* GaAlAs2 (space group P3m1), (11-20) surface, 12.0 Å film: HSE06@PBE theoretical minimum direct band gap 2.074 eV
* orthorhombic ordered Sn₀.₂₅Si₀.₂₅Ge₀.₅ (space group Pmn2₁): r²SCAN theoretical minimum direct band gap 0.395 eV
* (010) monoclinic Y₂ScInN₄ surface (space group C2/m), 6.7-Å-thick slab: r2SCAN+D3(BJ)-ATM theoretical minimum direct band gap 1.169 eV
* monoclinic Sn₂GeSe₆ (space group C2/m), freestanding sheet, 2L: HSE (remark: doubtful: the step to a band edge, which was taken from another method's bands, may not hold here) theoretical minimum direct band gap 0.925 eV
* (110) monoclinic OsRuAs₄ surface (space group P2/m), 5.3-Å-thick slab: HSE theoretical minimum direct band gap 0.957 eV
* rhombohedral ordered InTe₀.₅Se₀.₅ (space group R3m), freestanding sheet, 1 layer thick: DFT-LDA theoretical minimum direct band gap 0.983 eV
* GeBrI (space group P3m1): HSE06@PBE theoretical minimum direct band gap 2.839 eV
* (001) monoclinic ordered Hf₀.₅Zr₀.₅O₂ surface (space group P2₁/c), 5.4-Å-thick slab: DFT-LDA theoretical minimum direct band gap 3.378 eV
* (001) orthorhombic Ta₃N₅ surface (space group Cmcm), 5.1-Å-thick slab: GGA-PBEsol theoretical minimum direct band gap 0.805 eV
* (110) CsCl-type CsI surface (space group Pm3̄m), 6.4-Å-thick slab: HSE theoretical minimum direct band gap 4.412 eV [expt.: bulk CsI (Pm-3m): band gap 6.4 eV (host lattice of activated phosphor)]
* (110) tetragonal ordered Sc₀.₅Al₀.₅N surface (space group P4/mmm), 8.7-Å-thick slab: HSE theoretical minimum direct band gap 2.457 eV
* CdSb-type ZnSb: GGA-PBEsol (remark: doubtful: the gap is so narrow that the bands may be crossed or inverted) theoretical minimum direct band gap 0.402 eV
* trigonal Mg₂CdZn₃O₆ (space group P31m): GGA-PBEsol theoretical minimum direct band gap 1.196 eV
* bismuthinite (Bi2S3) (space group Pnma), sheet, 2 layers: r2SCAN+D3(BJ) theoretical minimum direct band gap 1.747 eV [expt.: Bi2S3 (Pnma): smallest direct gap 1.7 eV (electrodeposited film)]
* orthorhombic Sn₃ZnO₄ (space group Pmm2), freestanding sheet, 3L: r2SCAN+D3(BJ) theoretical minimum direct band gap 1.514 eV
* (010) monoclinic ZrO₂ surface, 5.2-Å-thick slab: HSE06@PBE theoretical minimum direct band gap 3.647 eV [expt.: bulk ZrO2 (monoclinic, P21/c): smallest direct gap 5.3 eV (electron energy loss spectroscopy)]
* monoclinic ordered W₀.₅Mo₀.₅O₃ (space group Pm), freestanding sheet, 1 layer thick: HSE06@PBE theoretical minimum direct band gap 3.782 eV
* GeSiO4 (space group P-421m), (100) surface, 8.6 Å film: SCAN theoretical minimum direct band gap 3.571 eV
* rhombohedral Sb₂Te₃ (space group R3̄m), freestanding sheet, 1 layer thick: HSE theoretical minimum direct band gap 1.119 eV
* (110) orthorhombic KNaLi₂Te₂ surface (space group Pmma), 9.3-Å-thick slab: HSE theoretical minimum direct band gap 2.821 eV
* (010) monoclinic In₂GaAlSb₄ surface (space group Cm), 6.8-Å-thick slab: GGA-PBE theoretical minimum direct band gap 0.521 eV
* (100) orthorhombic SnSi₂CGe₂ surface (space group Imm2), 3.8-Å-thick slab: r2SCAN+rVV10 theoretical minimum direct band gap 1.377 eV
* monoclinic ordered Hf₀.₅Ti₀.₅O₂ (space group C2/m): GGA-PBE theoretical minimum direct band gap 3.393 eV
* rhombohedral BaCeO₂F₂ (space group R3m): HSE03 theoretical minimum direct band gap 3.263 eV
* monoclinic ordered WS₁.₅Se₀.₅ (space group C2/m), freestanding sheet, 1 layer thick: PBE0@PBE theoretical minimum direct band gap 3.067 eV
* (100) tetragonal ordered Ga₀.₂Al₀.₈As surface (space group I4̄), 4.5-Å-thick slab: HSE (remark: doubtful: the step to a band edge, which was taken from another method's bands, may not hold here) theoretical minimum direct band gap 0.896 eV
* TlBiTe₂, (112̄0) thin film, roughly 11 Å in thickness, outermost Bi sites occupied by Lu: r2SCAN+rVV10 theoretical minimum direct band gap 0.906 eV
* beta-MoSi₂: HSE theoretical minimum direct band gap 1.142 eV
* (111) cubic Cs₂TeI₆ surface (space group Fm3̄m), 13.4-Å-thick slab: PBE0@PBE theoretical minimum direct band gap 2.869 eV
* α-GeS, freestanding sheet, 1 layer thick: rev-vdW-DF2 theoretical minimum direct band gap 1.646 eV [expt.: bulk GeS (Pnma): smallest direct gap 1.6 eV (single crystal, room-temperature absorption)]
* Cs2SnI6 (space group Fm-3m), (111) surface, 13.9 Å film: GGA-PBE theoretical minimum direct band gap 0.479 eV
* (010) orthorhombic BaH₂ surface, 4.1-Å-thick slab: GGA-PBEsol theoretical minimum direct band gap 2.603 eV